Al8P7As (Cm), +2% biaxial strain in the (010) plane, other dimensions held | HSE06@PBE | calculated min. direct gap: 1.197 eV
YScO3 (No. 167) | DFT (r2SCAN) | calculated min. direct gap: 4.008 eV
α-vanadium pentoxide (No. 59) | AM05 | calculated min. direct gap: 1.954 eV; vs observed: smallest direct gap = 2.3 eV (powder, diffuse reflectance)
zinc-blende gallium phosphide (No. 216) | DFT (PBE) | calculated min. direct gap: 1.563 eV; vs observed: smallest direct gap = 2.78 eV (E0 end point of the alloy series)
ordered InTe0.5Se0.5 (No. 8), uniaxial strain ε = -0.8% along [100] | HSE06@PBE | calculated min. direct gap: 0.762 eV
Tl3SbS3 (No. 160), [0001]–[1-100] shear strain: +2.25% | GW (G0W0 from PBEsol) | calculated min. direct gap: 1.698 eV
Zn2InAlO5 (P63/mmc) | HSE06@PBE | calculated min. direct gap: 3.469 eV
AlPO4 (P63mc), -2.4% biaxial strain in the (0001) plane | GLLB-SC | calculated min. direct gap: 10.02 eV
TiHfSr3O7 (No. 107), +1.2% (001) biaxial strain | PBE0 | calculated min. direct gap: 4.369 eV
CaNa2OF2 (No. 123), -0.5% (001) biaxial strain | LDA (VWN) | calculated min. direct gap: 2.041 eV
ordered Hf0.75Zr0.25Se2 (No. 25) | HSE06@PBE | calculated min. direct gap: 1.094 eV
In5AlP3As3 (P3m1), +5.4% shear strain between [11-20] and [1-100] | PBE+D3(BJ) | calculated min. direct gap: 0.170 eV